Calculations on MnFePt₃Ni₃ in P-4m2, no. 115 (+1.5% (001) biaxial strain) with DFT-PBE yield a calculated VBM–CBM gap of 0.00 eV.

Calculations on PbHfO₂S in P4/mmm, no. 123 (pressurized to 6 GPa) with SCAN yield a calculated VBM–CBM gap of 1.48 eV.

Calculations on Ga₅AlP₆ in Pm, no. 6 with DFT (LDA) yield a calculated VBM–CBM gap of 1.46 eV.

With r²SCAN+D3(BJ), we obtain for Sn2S3Se in P3m1 a calculated VBM–CBM gap of 1.04 eV.

Calculations on half-Heusler HfNiSn (uniaxially strained by -3% along [111]) with DFT-PBE yield a calculated VBM–CBM gap of 0.16 eV. When HfNiSn (half-Heusler, F-43m) is measured, the band gap is 0.22 eV (approximate, undoped).

Calculations on CdZn₃O₄ in P3m1, no. 156 with PBE+U yield a calculated VBM–CBM gap of 0.43 eV. Experiment gives CdZn3O4 (alloy, P63mc) a band gap of 2.46 eV (film, near-band-edge luminescence).

With DFT (LDA), we obtain for an isolated sheet of GeSe (in the GeS lattice) (remark: doubtful: the gap is so narrow that the bands may be crossed or inverted) a calculated VBM–CBM gap of 0.05 eV.

With HSE06@PBE, we obtain for GeBi₄Te₇ in P-3m1, no. 164 (+3% (0001) biaxial strain) (remark: doubtful: the step to a band edge, which was taken from another method's bands, may not hold here) a calculated VBM–CBM gap of 0.47 eV. In experiments on unstrained GeBi4Te7 (layered, alternating Bi2Te3 quintuple and GeBi2Te4 septuple layers, PbBi4Te7 type, P-3m1), the band gap is 0.17 eV (single crystal, 23 K, ARPES).